First-principles data

Within rVV10, Li2PbSn (P4/mmm, tetragonal) (uniaxially strained by -3% along [110]) is found to have a calculated E_gap of 0.00 eV.
Within PBE, SnSSe (R3m) (-0.8% uniaxial strain along [1-100]) is found to have a calculated minimum direct energy gap of 0.609 eV.
Ba2Mn3O5 (C2/m, monoclinic) was studied in PBE+U, where its cell volume per atom equals 15.5 Å³/atom.
CsAuCuCl3 (Ama2, orthorhombic) (uniaxially strained by +0.8% along [100]) was studied in PBE, where its cell length a equals 5.981 Å, its b equals 14.00 Å, its lattice parameter c equals 9.205 Å, its ρ equals 4.306 g/cm3, its average nearest-neighbour interatomic distance equals 2.549 Å and its minimum distance from Cu to its nearest neighbors equals 2.263 Å.
Within PBE, a 2D slab of GeYSbSe4 is found to have an electron affinity (EA) of 4.55 eV.
Within PBE, KLaTi2O6 (Amm2, orthorhombic) (+2.4% shear, axes [001] and [100]) is found to have a calculated E_gap of 2.13 eV.
Within LDA, body-centered tetragonal ZnO is found to have a cell volume per atom of 11.8 Å³/atom. Measurements on ZnO (P63mc) find a volume of 11.90 Å³/atom (293 K, diffraction).
In2GaAl2Sb5 (Cm, monoclinic) ((001) plane strained biaxially by -3%) was studied in vdW-DF2, where its cell volume per atom equals 34.6 Å³/atom.
A 2D slab of BiInSe3 was studied in SevenNet-0 (machine-learned potential), where its average in-plane Young's modulus of the sheet equals 40.48 N/m.
rock-salt LuS (Fm-3m) was studied in PBE+D3(BJ), where its density of states within about 0.2 eV of the Fermi energy equals 0.401 states/eV per atom and its average band velocity magnitude at EF equals 9.709 10⁵ m/s.
Within SCAN, defect chalcopyrite HgGa2S4 (uniaxially strained by +2% along [001]) is found to have a CBM effective mass of 0.21 m_e.
Within MACE-MPA-0 (machine-learned potential), Ti2CSi (Pmmn, orthorhombic) is found to have a lowest Γ-point phonon frequency excluding acoustic modes (imaginary reported as negative) of -119.2 cm-1.